formula & symmetry & case & theory & remark & result & observed \\
\hline
ε-iron monosilicide & - & (001) surface plane, thickness t = 8.9 Å & SCAN & doubtful & calculated band gap 0.0 eV & bulk FeSi (P213): band gap = 0.06 eV (electrical transport) \\
Li$_{3}$PSe$_{3}$S & Cm & - & DFT-LDA & - & longitudinal speed of sound in a polycrystal 3.812 km/s; transverse speed of sound in a polycrystal 1.768 km/s; elastic Debye temperature 216.4 K & - \\
ZnNiMn$_{2}$ & P4/mmm & (110) surface plane, thickness t = 4.1 Å & GGA-PBE & - & work function 4.4 eV & - \\
Hg$_{3}$Cd$_{2}$MgS$_{6}$ & Cm & - & GGA-PBEsol & - & hole mass (harmonic mean over directions) 0.149 m_e; shear modulus (Hill average) 16.57 GPa; Young's modulus (Hill average) 45.53 GPa; highest zone-centre vibration of the computed cell 330.8 cm⁻¹; energy of mixing from CdHgS2 and MgHgS2 in the R3m structure 0.469 meV/atom; Poisson's ratio (Hill average) 0.373 & - \\
AlGaTlP$_{3}$ & Imm2 & (010) surface plane, thickness t = 8.0 Å & vdW-DF-cx & - & calculated smallest direct gap 1.088 eV & - \\
WTiGe & P$\bar{6}$2m & - & PET-OMat-S (machine-learned potential) & - & volume 16 Å³ per atom & - \\
Ag$_{2}$Na$_{3}$Cl$_{5}$ & Immm & (010) surface plane, thickness t = 8.3 Å & GGA-PBEsol & - & electron affinity 3.1 eV & - \\
titanium(IV) telluride & - & Sb$_{\mathrm{Ti}}$ center in a sheet, 25% Sb-doped & GGA-PBEsol & doubtful & work function 4.9 eV & - \\
LaNiZn & P-62m & (10-10) surface, 12.6 Å film & DFT-LDA & doubtful: it includes the strain energy of another functional's geometry & surface energy 1.4 J/m² & - \\
InSc$_{5}$N$_{6}$ & P$\bar{3}$m1 & - & HSE & - & calculated widest gap near the Fermi level 1.370 eV; calculated gap between filled and empty levels 1.370 eV & - \\
AlAg & P$\bar{6}$m2 & - & GGA-PBE & - & lattice constant a 2.965 Å; lattice constant c 4.441 Å & - \\
WP2 & C2/m & - & AM05 & - & density of states within about 0.2 eV of the Fermi level 0.260 states/eV per atom & - \\
Pt$_{2}$Si$_{3}$ & P6$_{3}$/mmc & - & GGA-PBE & - & volume 16 Å³ per atom & - \\
rutile VO2 & P42/mnm & (100) surface, 11.3 Å film & GGA-PBE & doubtful: it includes the strain energy of another functional's geometry & surface energy 0.6 J/m² & - \\
zinc silicon nitride & R$\bar{3}$m & (11$\bar{2}$0) surface plane, thickness t = 8.5 Å & GGA-PBE & - & calculated smallest direct gap 1.246 eV & - \\
Zn$_{2}$CdMgO$_{4}$ & Amm2 & - & GGA-PBE & - & mean electron effective mass 0.19 electron masses & - \\
In$_{4}$Se$_{3}$S & P3m1 & Hg$_{\mathrm{In}}$ center (site 3 of 4), substituted fraction x = 1/16 & MACE-MPA-0 (machine-learned potential) & doubtful: it includes the strain energy of another functional's geometry & substitution energy 1.2 eV & - \\
Pd$_{2}$PtFe$_{3}$ & P4/mmm & (110) surface plane, thickness t = 7.7 Å & PET-OMat-S (machine-learned potential) & - & surface energy 2.0 J/m² & - \\
white tin (elemental tin) & - & - & LDA (VWN) & - & density of states within about 0.2 eV of the Fermi level 0.476 states/eV per atom; mean Fermi velocity 12.74 10⁵ m/s & - \\
iron diantimonide & - & slab cut parallel to the (010) plane, ~13 Å thick, outermost Sb replaced by P & GGA-PBE & - & net magnetic moment 0.2 μB per atom & - \\
Ga$_{2}$In$_{2}$As$_{3}$Sb & Amm2 & - & GGA-PBEsol & - & calculated gap between filled and empty levels 0.000 eV & - \\
SnZrGe$_{2}$O$_{8}$ & C222 & - & GGA-PBEsol & - & calculated band gap 2.1 eV & - \\
InSrAs & P3m1 & - & GGA-PBEsol & - & bulk modulus 40 GPa & - \\
Mo$_{3}$WS$_{4}$Se$_{4}$ & Cm & V$_{\mathrm{Se}}^{0}$ center (site 2 of 4), 24-atom supercell, elemental reference states & optB88-vdW & doubtful: it includes the strain energy of another functional's geometry & formation energy 2.6 eV & - \\